Calculated properties

compound, space group, system, functional, remark, result, experimental value
BaGeAs, "P-6m2, #187", -, DFT-LDA, -, bulk modulus 48 GPa, -
Zn6IrCa2(0001) surface, "P-3m1, #164", t_film = 17.9 Å, vdW-DF-C09, -, D(E) averaged from about 0.2 eV below to about 0.2 eV above E_F 0.482 states/eV per atom, -
Ir2Y5(0 0 1) surface, "C2/c, #15", t_film = 7.1 Å, hybrid DFT (HSE06), doubtful: it includes the strain energy of another functional's geometry, specific surface energy 1.19 J/m², -
PdNbTa(1 0 0) surface, "P4/nmm, #129", t_film = 4.9 Å, r2SCAN+SOC, -, work function 3.91 eV, -
SnSr2BaO, "P4/mmm, #123", -, MS-B86bl, -, formation energy per atom -1.42 eV/atom, -
Au2Pt, "I4/mmm, #139", "Fe dopant on a Pt site, 1 out of 9", BLYP, doubtful, D(E) averaged from about 0.4 eV below to about 0.4 eV above E_F 0.515 states/eV per atom; net magnetic moment of the simulation cell (spin only) 3.631 μ_B, -
Ga4GeSb2Te, "I-42m, #121", "Cd dopant on a Ga site, 1 out of 16", hybrid DFT (HSE06), doubtful: it includes the strain energy of another functional's geometry, substitution energy E_sub 0.91 eV, -
ZnAuNi2(1 0 0) surface, "I-4m2, #119", t_film = 3.7 Å, BLYP, -, work function 4.16 eV, -
Sr2ZnPBi(0 1 0) surface, "P21/m, #11", t_film = 6.7 Å, PBEsol+D3(BJ), doubtful: it includes the strain energy of another functional's geometry, specific surface energy 1.01 J/m², -
chalcopyrite AlCuSe2, "I-42d, #122", "Te dopant on an Al site, 1 out of 8", AM05, doubtful, calculated widest band gap in the vicinity of the Fermi level 0.373 eV, undoped AlCuSe2 (I-42d): band gap 2.5 eV (optical absorption and thermoreflectance)
Pd2LaMgGe2(10-10) surface, "P-3m1, #164", t_film = 7.5 Å, hybrid DFT (HSE06), doubtful: it includes the strain energy of another functional's geometry, specific surface energy 1.41 J/m², -
Sr2Ga3, Fdd2, "(100) surface, 15.6 Å film", hybrid DFT (HSE06), -, calculated band gap 0.00 eV, -
AgAu(0 0 1) surface, "Pmma, #51", t_film = 10.0 Å, DFT (PBEsol), -, D(E) averaged from about 0.2 eV below to about 0.2 eV above E_F 0.288 states/eV per atom, -
Pd3Ta, "Pmmn, #59", -, DFT (PBEsol), -, D(E) averaged from about 0.2 eV below to about 0.2 eV above E_F 0.521 states/eV per atom, -
Bi2AcLi2K(11-20) surface, "P-3m1, #164", t_film = 9.8 Å, DFT (r2SCAN), -, specific surface energy 0.58 J/m², -
MnMgC2O6, "R-3, #148", "Fe dopant on a Mn site, 1 out of 4", PBEsol+SOC, -, calculated widest band gap in the vicinity of the Fermi level 1.071 eV; calculated E_LUMO − E_HOMO 0.037 eV, -
Ba2VS4, I4/mmm, "Nb substituting for V, 1 in 5", hybrid DFT (HSE06), doubtful: it includes the strain energy of another functional's geometry, substitution energy E_sub -2.22 eV, -
GaY8Ge3Te4, "R-3m, #166", -, DFT (r2SCAN), -, D(E) averaged from about 0.4 eV below to about 0.4 eV above E_F 0.393 states/eV per atom, -
Pt2Se3Te, "P21/m, #11", "sheet, layer count 2", DFT (r2SCAN), -, D(E) averaged from about 0.2 eV below to about 0.2 eV above E_F 0.213 states/eV per atom, -
NaAlPO4F, C2/c, "neutral F vacancy, 48-atom cell", hybrid DFT (HSE06), -, calculated widest band gap in the vicinity of the Fermi level 3.307 eV; calculated E_LUMO − E_HOMO 2.439 eV; net magnetic moment of the simulation cell (spin only) 1 μ_B; largest single-site spin moment (m_max) 0.049 μ_B, -
AcLa7, "Fm-3m, #225", -, MACE-MPA-0 (machine-learned potential), -, average volume per atom 37.9 Å³/atom, -
α-Sn, -, "substitutional Pd atom, 1 out of 32", DFT-LDA, doubtful: it includes the strain energy of another functional's geometry, substitution energy E_sub 0.65 eV, -
CdMg2O3(0 1 0) surface, "Cc, #9", t_film = 15.1 Å, hybrid DFT (HSE06), -, calculated band gap 3.10 eV, -
rhombohedral Al4C3, -, "Ge dopant on a C site (5-fold site), 1 out of 27", DFT (r2SCAN), -, substitution energy E_sub 4.57 eV, -